First-principles data

When WGe2 [I4/mmm] (+2.4% biaxial strain in the (110) plane) is calculated with PBEsol+D3(BJ)+SOC, the theoretical band gap is 0.00 eV. When S4Se6Sn5 [P3m1, No. 156] is calculated with vdW-DF-cx (remark: doubtful: it includes the strain energy of another functional's geometry), the formation energy is -0.45 eV/atom. We ran r²SCAN on AgBr2Cl2K2Li [Pmm2, No. 25] and found that its reflectance at 589 nm is 7.937 %, its refractive index at 589 nm is 1.784, its extinction coefficient at 589 nm is 0.000, its refractive index at 193 nm is 2.216 and its extinction coefficient at 193 nm is 0.377. When Al4CeGa2Ir [P4/mmm, No. 123] (shear strain of +4.5% between the [110] and [001] directions) is calculated with SevenNet-l3i5 (machine-learned potential), the energy relative to the unstrained cell is 3.259 meV/atom and the shear stress is 1.236 GPa. We ran rSCAN on Sc6In2N [Fm-3m] and found that its density of states within about 0.2 eV of the Fermi level is 0.984 states/eV per atom. When CaGeLa2O6 [R-3, No. 148] is calculated with DD-r²SCANH, the theoretical band gap is 7.12 eV. We ran r²SCAN on Ti4NbMoNi2 [P4/mmm] and found that its formation energy is -0.20 eV/atom. We ran LDA on Cl6LiNaPb2 [R3, No. 146] (keeping the NaLiSn2Cl6 lattice) and found that its electron effective mass is 1.33 m_e. When TiWNiCu [Pm] is calculated with SevenNet-0 (machine-learned potential) (remark: doubtful: it relaxed to a cell whose proportions differ from the given one's by over 8%), the bulk modulus is 215 GPa. We ran GGA-PBEsol on AlPt2 [Pmma, No. 51] (-3% equibiaxial strain in (100), other strain components zero) and found that its density of states within about 0.4 eV of the Fermi level is 0.221 states/eV per atom, its energy relative to the unstrained cell is 48.81 meV/atom and its mean in-plane stress, positive in tension is -19.58 GPa. When Mg4Pb3SnSr4 [Pm, No. 6] is calculated with PET-OMAD-S (machine-learned potential), the bulk modulus is 34 GPa. When La8P4SSe2 [C2/m, No. 12] is calculated with GGA-PBEsol, the volume is 28.0 Å³/atom. We ran r²SCAN on GaIrRhZn [F-43m, No. 216] and found that its volume is 13.6 Å³/atom. When C16H10HgN4S4 [C2, No. 5] (under biaxial strain of -2.4% in the (001) plane) is calculated with r²SCAN+D3(BJ), the electron effective mass is 0.67 m_e. When Mn5Os [Amm2] is calculated with r²SCAN+rVV10, the density of states within about 0.2 eV of the Fermi level is 1.148 states/eV per atom. When Co3Ni4Pt3 [P3m1, No. 156] is calculated with LDA, the magnetic moment is 0.83 μB/atom. When C10HgMn2O10 [P-1, No. 2] is calculated with r²SCAN+rVV10, the hole mass (harmonic mean over directions) is 3.761 m_e. We ran r²SCAN+D3(BJ)-ATM on C4H10N2O4 [P212121, No. 19] (under biaxial strain of -0.5% in the (001) plane) and found that its volume is 7.7 Å³/atom. Experiment gives unstrained C4H10N2O4 (P212121) a volume of 8.11 Å³/atom (diffraction). When Ag2P4Sr3Zn2 [P-3m1, No. 164] is calculated with PET-OMat-S (machine-learned potential), the formation energy is -0.71 eV/atom. We ran HSE on CoFeTaTi [F-43m, No. 216] (remark: doubtful) and found that its density of states within about 0.2 eV of the Fermi level is 0.297 states/eV per atom, its spin polarisation near the Fermi level is 53.87 % and its largest spin moment on one atom is 1.870 μB. When Al2N2OSZn2 [Pm, No. 6] is calculated with GGA-PBEsol, the transverse speed of sound in a polycrystal is 3.216 km/s and the elastic Debye temperature is 459.2 K. When As7Ga6Y [R3m, No. 160] is calculated with vdW-DF-C09, the theoretical smallest direct gap is 0.338 eV. When Co4Ni3Pt [Pmm2, No. 25] is calculated with GGA-PBEsol, the density is 11.35 g/cm³, the mean distance to the nearest neighbour is 2.418 Å, the lattice constant a is 2.526 Å, the lattice constant b is 3.507 Å, the lattice constant c is 10.03 Å and the mean distance from the Pt site to its 12 nearest neighbours is 2.571 Å. We ran r²SCAN on BaFScSi [P4/nmm, No. 129] and found that its elastic constant C33 is 48.89 GPa, its elastic constant C44 is 21.83 GPa, its Poisson's ratio (Hill average) is 0.271, its longitudinal speed of sound in a polycrystal is 4.466 km/s, its transverse speed of sound in a polycrystal is 2.503 km/s and its elastic Debye temperature is 283.1 K.